Computed values

According to evGW@r2SCAN, monoclinic gold(III) chloride (space group P2₁/c) ((001)-plane biaxial strain: -1%) has a calculated smallest direct gap of 4.508 eV.
According to DFT (LDA), trigonal ordered Cd₀.₅Hg₀.₅Se (space group P3m1) has a volume of 27.3 Å³ per atom.
According to DFT-PBEsol, tetragonal perovskite strontium stannate (uniaxial ε_[110] = -3.6%, ε_⊥ = 0) has a median energy of the optical transitions of 8.750 eV, an energy relative to the unstrained cell of 15.68 meV/atom and a uniaxial stress, positive in tension of -10.54 GPa.
At the r2SCAN+SOC level, hexagonal lanthanum pentanickel (space group P6/mmm) (in the unit cell of PuNi₅) shows a net magnetic moment of 0.26 μB per atom.
According to DFT-r2SCAN, cubic ScPd₃B (space group Pm3̄m) has a volume of 14.9 Å³ per atom.
According to DFT-PBEsol, rhombohedral potassium niobate ((112̄0)-plane biaxial strain: -4.5%) has a volume of 12.1 Å³ per atom. When unstrained KNbO3 (P4mm) is measured, the volume is 12.98 Å³/atom (diffraction).
At the MACE-MPA-0 (machine-learned potential) level, rhombohedral TaNb₂W₄Mo (space group R3̄m) shows a lowest optical phonon at the zone centre (negative if imaginary) of 119.9 cm⁻¹.
At the DFT-HSE06 level, tetragonal La₄SbS₇ (space group P4̄m2) (in the unit cell of La₄AsS₇) shows a density of states within about 0.4 eV of the Fermi level of 0.173 states/eV per atom.
At the HSE12s level, tetragonal Co₄Pt₄Ni (space group I4/mmm) shows a calculated band gap of 0.00 eV.
According to mTASK, rhombohedral GeTeF₆ (space group R3̄) (at 10 GPa) has a mean electron effective mass of 0.87 electron masses.
At the DFT-HSE06 level, orthorhombic CsGdCdSe₃ (space group Cmcm) shows a calculated band gap of 2.88 eV. As measured, CsGdCdSe3 (Cmcm) has a band gap of 2.54 eV (single crystal, (001) face).
According to DFT-r2SCAN, tetragonal Mn₂FeNi₂CoAl₂ (space group P4̄m2) (remark: doubtful: the cells may be in different spin or electronic states, so their differences needn't come from the stated change) has a volume of 11.7 Å³ per atom.